First-principles data

DFT-LDA run on (1 0 0) AgLiS surface (space group Cmcm, orthorhombic), 9.0 Å slab finished: E_vac − E_CBM = 3.37 eV
DFT-LDA run on Cu2O (space group Pn-3m), (111) surface, 9.7 Å film finished: E_vac − E_CBM = 4.50 eV; vs measured: Cu2O (cuprite, Pn-3m): electron affinity = 3.3 eV (approximate)
DFT-LDA run on InGaAlAs3, (10-10)-oriented film, ca. 7 Å thick, in the ordered crystal's own setting, outermost As sites occupied by Sb finished: E_vac − E_CBM = 3.96 eV
HSE06@PBE run on (11-20) ordered Cs0.5Rb0.5H surface (space group R-3m, rhombohedral), 11.0 Å slab finished: E_vac − E_CBM = 0.78 eV
HSE06@PBE run on (1 0 0) Te8S surface (space group C2, monoclinic), 7.4 Å slab finished: E_vac − E_CBM = 3.82 eV
PBE0+D3(BJ) run on (0 1 0) ordered Ge0.5Si0.5O2 surface (space group P21/c, monoclinic), 8.7 Å slab finished: E_vac − E_CBM = 4.73 eV
WC run on LuInAsCl, neutral As on the In site in a sheet, cell size N_atoms = 36 (remark: doubtful) finished: E_vac − E_CBM = 3.40 eV
DFT (PBEsol) run on SnSb2Te4 (space group R-3m, rhombohedral), nanosheet, 1L nanosheet finished: E_vac − E_CBM = 4.33 eV
HSE06 hybrid DFT run on (1 0 0) ordered Ga0.2Al0.8P surface (space group I-4m2, tetragonal), 3.9 Å slab finished: E_vac − E_CBM = 3.47 eV
r2SCAN meta-GGA run on (11-20) CuPt-ordered In0.5Ga0.5P surface, 6.0 Å slab finished: E_vac − E_CBM = 4.71 eV
PW91 run on stishovite (SiO2), (0 0 1) face, 8.1 Å slab finished: E_vac − E_CBM = 4.43 eV; vs measured: SiO2 (phase not stated): electron affinity = 0.9 eV
DFT (PBEsol) run on (11-20) ordered GaP0.5As0.5 surface (space group P3m1, trigonal), 5.9 Å slab finished: E_vac − E_CBM = 4.61 eV
HSE06 hybrid DFT run on Sb2SeTe2 (space group R3m, rhombohedral), nanosheet, 1L nanosheet (remark: doubtful) finished: E_vac − E_CBM = 4.05 eV
DFT (PBE) run on GaN, (10-10)-oriented film, thickness ~11 Å, Al replacing the outermost Ga atoms finished: E_vac − E_CBM = 3.82 eV
r2SCAN meta-GGA run on (0001) Bi2O3 surface (space group R-3c, rhombohedral), 9.2 Å slab finished: E_vac − E_CBM = 1.74 eV
MS2 run on AlSb (space group F-43m), (110) surface, 8.8 Å film finished: E_vac − E_CBM = 4.11 eV; vs measured: electron affinity = 3.6 eV ((110) face, photoelectric threshold minus the band gap)